{"compound": "AlGaO3", "space_group": "R3c", "method": "PET-OMAD-S (machine-learned potential)", "mean atomic volume [A^3/atom]": 9}
{"compound": "indium gallium nitride (In3GaN4)", "space_group": "P2/m", "method": "PBEsol", "mean atomic volume [A^3/atom]": 12}
{"compound": "NaTaN2", "space_group": "R-3m", "method": "PBEsol", "mean atomic volume [A^3/atom]": 12}
{"compound": "Fe-Pt-Ni compound FePtNi6", "space_group": "P4/mmm", "system": "biaxial ε_∥ = +3%, (001) plane", "method": "PBEsol", "mean atomic volume [A^3/atom]": 11}
{"compound": "CaCu5-type LaCo5", "system": "external pressure of 6 GPa", "method": "PBEsol", "mean atomic volume [A^3/atom]": 13, "measured": "LaCo5 (P6/mmm) at ambient pressure: volume 14.96 Å³/atom (diffraction)"}
{"compound": "magnesium cadmium oxide (MgCd2O3)", "space_group": "P3m1", "method": "PBE", "mean atomic volume [A^3/atom]": 15}
{"compound": "InGaAsSb", "space_group": "Pmm2", "method": "LDA", "mean atomic volume [A^3/atom]": 28}
{"compound": "GeSi3", "space_group": "Pmn21", "system": "biaxial ε_∥ = -1.5%, (010) plane", "method": "GFN1-xTB (tight binding)", "mean atomic volume [A^3/atom]": 22}